{"formula": "tetragonal KN₃", "xc": "RPBE", "volume [Å³/atom]": 19.5, "experiment": "volume = 16.62 Å³/atom (diffraction)"}
{"formula": "ZnWO4", "sg": "P2/c", "xc": "SCAN", "volume [Å³/atom]": 10.9, "experiment": "volume = 11.03 Å³/atom (diffraction)"}
{"formula": "CaSiN₂", "sg": "No. 61", "xc": "HSEsol", "volume [Å³/atom]": 11.8, "experiment": "volume = 12.11 Å³/atom (150 K, diffraction)"}
{"formula": "B2 InPd", "xc": "r2SCAN", "volume [Å³/atom]": 17.4}
{"formula": "Gd-In compound GdIn₃", "sg": "No. 221", "xc": "BEEF-vdW", "volume [Å³/atom]": 26.2}
{"formula": "Cs2Hg6S7", "sg": "P42nm", "xc": "vdW-DF-cx", "volume [Å³/atom]": 27.2, "experiment": "volume = 27.62 Å³/atom (215 K, diffraction)"}
{"formula": "strontium indium arsenide (SrIn₂As₂)", "sg": "No. 194", "xc": "LDA", "volume [Å³/atom]": 26.9}
{"formula": "gadolinium silicide (Gd₅Si₃)", "sg": "No. 193", "xc": "PBE0", "volume [Å³/atom]": 25.6, "experiment": "volume = 25.19 Å³/atom (diffraction)"}
{"formula": "scandium chromium oxide (Sc₃CrO₆)", "sg": "No. 148", "xc": "AM05", "volume [Å³/atom]": 11.2}
{"formula": "CuCd(SeO3)2", "sg": "P21/c", "xc": "revPBE", "remark": "it relaxed far from the starting structure", "volume [Å³/atom]": 17.7, "experiment": "volume = 14.13 Å³/atom (293 K, diffraction)"}
{"formula": "α-P₄S₃", "xc": "LAK", "volume [Å³/atom]": 26.5, "experiment": "volume = 24.29 Å³/atom (diffraction)"}
{"formula": "Ba2CuTeO6", "sg": "C2/m", "xc": "r2SCAN", "volume [Å³/atom]": 14.2, "experiment": "Ba2CuTeO6 (I4/m): volume = 13.50 Å³/atom (diffraction)"}